Computed values

## CrF4 (space group Imm2)
r2SCAN+U results
average volume per atom: 16 Å³ per atom
experimental value: CrF4 (C2/c): volume = 12.42 Å³/atom (diffraction)

## UGa2Al (space group P4/mmm)
r²SCAN results
theoretical density: 8.68 g/cm3
energy relative to competing phases: 1 meV/atom
cohesive energy E_c: 4.04 eV atom⁻¹
density of states at the Fermi level: 0.43 per eV per atom